Ca2NI (P6_3/mmc) by PBEsol -> static dielectric constant 15
Ru3WO8 (Immm) by HSE12s+SOC (remark: doubtful) -> computed band gap 0.3 eV
ordered Ba0.5Ca0.5AuAg (P-3m1) by r2SCAN -> resistivity at 300 K 16 μΩ cm
Al3AgSc4 (Pmmm) by TPSS -> formation energy -0.4 eV/atom
Cu3BaO4 (Cmmm), +1% isotropic strain within the (010) plane by PET-OMat-S (machine-learned potential) (remark: without LO-TO splitting) -> highest zone-center phonon 521 cm-1
CuNbBaAs2 (I-4m2) by rSCAN -> density of states within about 0.2 eV of the Fermi level 0.665 states/eV per atom
Li3SbSe2S2 (Fmm2) by r2SCAN (remark: doubtful) -> electron effective mass 0.77 m_e
Al2BP3 (I-4m2) by HSE06 -> computed smallest direct gap 1.894 eV
LaCaNaF6 (P3), -1% isotropic strain within the (0001) plane by LDA -> computed smallest direct gap 6.949 eV
Mg2YSi2 (P4/mmm) by PET-OMAD-S (machine-learned potential) (remark: without LO-TO splitting) -> highest zone-center phonon 481 cm-1
NiPdSi2 (Cm) by MACE-MPA-0 (machine-learned potential) (remark: without LO-TO splitting) -> highest zone-center phonon 319 cm-1
Na2LiMoF6 (Fm-3m) by HSE06 (remark: without LO-TO splitting) -> highest zone-center phonon 590 cm-1
Bi4O4TeS (Cmmm) by HSE06 -> volume 19 Å³/atom
CuLuOTe (P4/nmm) by vdW-DF2 -> formation energy -1.9 eV/atom
ordered Ge0.8Sn0.2S0.6Se0.4 (Imm2) by PBEsol -> lowest optical phonon at the zone centre (negative if imaginary) -66.04 cm⁻¹
bixbyite Al2O3 (Ia-3) by PBEsol -> volume 9 Å³/atom [experimental value: Al2O3 (R-3c): volume = 8.50 Å³/atom (diffraction)]
BaSrPb4Te6 (C2/m) by DD-PBE0 -> computed band gap 1.6 eV
CdHg2STe2 (C222) by PET-OMAD-S (machine-learned potential) -> lowest optical phonon at the zone centre (negative if imaginary) -31.23 cm⁻¹
RbBrF2 (P6_3/mmc), [0001]–[1-100] shear strain: +1.5% by TPSS -> computed band gap 3.3 eV
ordered Ba2Zn0.5Cd0.5 (Cmmm), -1.5% isotropic strain within the (001) plane by PBEsol -> volume 41 Å³/atom
LaCuGaAl2 (Imm2), on the lattice of LaPdGaAl2 by r2SCAN -> computed band gap 0.0 eV
Sn2ZrC3 (Imm2) by PBEsol -> volume 16 Å³/atom
ordered LiMgAl0.5Ga0.5O3 (C2) by MACE-MPA-0 (machine-learned potential) -> volume 9 Å³/atom
Mg6Pd2Ga (P-3m1) by TM -> formation energy -0.3 eV/atom